Computed values

formula; space group; case; functional; remark; result; experiment
CFN; Imm2; at 2 GPa; r2SCAN+D3(BJ); doubtful; reciprocal of the direction-averaged inverse hole effective mass 2.668 mₑ; -
CaTiF6; Fm-3m; -1% biaxial strain in the (001) plane; HSE06; doubtful; reciprocal of the direction-averaged inverse hole effective mass 4.566 mₑ; -
Ba3Ga2O6; I4/mmm; at 5 GPa; r2SCAN; -; reciprocal of the direction-averaged inverse hole effective mass 1.187 mₑ; -
C2As2F12N2Te4; P21/c; at 2 GPa; LDA; doubtful; reciprocal of the direction-averaged inverse hole effective mass 3.082 mₑ; -
C20H17ClN2O4; P1; at 8 GPa; SCAN; -; reciprocal of the direction-averaged inverse hole effective mass 2.138 mₑ; -
Y3NbO7; Cmcm; +1.6% biaxial strain in the (001) plane; r2SCAN; -; "reciprocal of the direction-averaged inverse hole effective mass 2.001 mₑ; strain-induced change in total energy 5.842 meV atom⁻¹; average in-plane normal stress (+ tensile, − compressive) 4.366 GPa"; -
Ca4ZnTe4S; Immm; -; r2SCAN; -; reciprocal of the direction-averaged inverse hole effective mass 0.408 mₑ; -
post-perovskite MgGeO3; -; -1% biaxial strain in the (001) plane; TASK; -; reciprocal of the direction-averaged inverse hole effective mass 1.679 mₑ; -
MgZn3STe3; Amm2; -2% uniaxial strain along [100]; PBEsol; -; "reciprocal of the direction-averaged inverse hole effective mass 0.206 mₑ; strain-induced change in total energy 2.072 meV atom⁻¹; uniaxial stress (tension positive) -1.203 GPa"; -
C7H6P2; P2_1; -; GLLB-SC; doubtful; reciprocal of the direction-averaged inverse hole effective mass 3.992 mₑ; -
cubic perovskite CsMnCl3; -; -; r2SCAN; -; "reciprocal of the direction-averaged inverse hole effective mass 1.282 mₑ; highest spin moment of any atom 4.491 Bohr magnetons"; -
ordered LiIn0.5Al0.5Se0.75S1.25; P1; +1% biaxial strain in the (100) plane, other dimensions held; PBEsol; doubtful; reciprocal of the direction-averaged inverse hole effective mass 0.632 mₑ; -
MgNbFeAl; F-43m; -; HSE06; doubtful; reciprocal of the direction-averaged inverse hole effective mass 0.627 mₑ; -
KPH; P1; +1.5% uniaxial strain along [100]; vdW-DF2; doubtful; reciprocal of the direction-averaged inverse hole effective mass 2.400 mₑ; -
RbF5; I4_1/amd; -; r2SCAN; doubtful; reciprocal of the direction-averaged inverse hole effective mass 0.547 mₑ; -
PS3F; Pc; -; r2SCAN+D3(BJ); -; reciprocal of the direction-averaged inverse hole effective mass 1.207 mₑ; -
CsMnSb; P4/nmm; -; vdW-DF2; -; "reciprocal of the direction-averaged inverse hole effective mass 0.855 mₑ; highest spin moment of any atom 3.625 Bohr magnetons; magneto-crystalline anisotropy energy per atom (positive values indicate an easy axis) 0.175 meV atom⁻¹; magnetocrystalline anisotropy energy density (positive for an easy axis) 0.883 MJ/m³; μ_orb of the most magnetic element 0.056 Bohr magnetons"; ordered moment 4.31 μB (powder, for Mn, 10 K, neutron diffraction)
Ag2MoTe4; I-42m; -; rev-vdW-DF2; doubtful: the gap is so narrow that the bands may be inverted; reciprocal of the direction-averaged inverse hole effective mass 0.504 mₑ; -
ordered CaHf0.25Zr0.75S3; Pm; -; v2-sregTM; -; reciprocal of the direction-averaged inverse hole effective mass 0.772 mₑ; -
HgCoC4N4Se4; I-4; -1.6% biaxial strain in the (001) plane; HSE06; -; "reciprocal of the direction-averaged inverse hole effective mass 2.863 mₑ; highest spin moment of any atom 2.600 Bohr magnetons; strain-induced change in total energy 0.663 meV atom⁻¹; average in-plane normal stress (+ tensile, − compressive) -0.274 GPa"; -
hexagonal LiO; P6_3/mmc; -0.75% uniaxial strain along [1-100]; PBEsol; doubtful; reciprocal of the direction-averaged inverse hole effective mass 2.656 mₑ; -
KTl2TaSe4; I-42m; on the lattice of RbTl2TaSe4; GAM; -; "reciprocal of the direction-averaged inverse hole effective mass 1.247 mₑ; C11 36.19 GPa; C12 5.33 GPa; C13 6.50 GPa; C33 18.07 GPa"; -
AgSbS16F6; C2/c; at 1.5 GPa; r2SCAN+D3(BJ)-ATM; doubtful; reciprocal of the direction-averaged inverse hole effective mass 2.476 mₑ; -
BaLuAuS2Te; Cmcm; -; PBEsol; -; reciprocal of the direction-averaged inverse hole effective mass 0.455 mₑ; -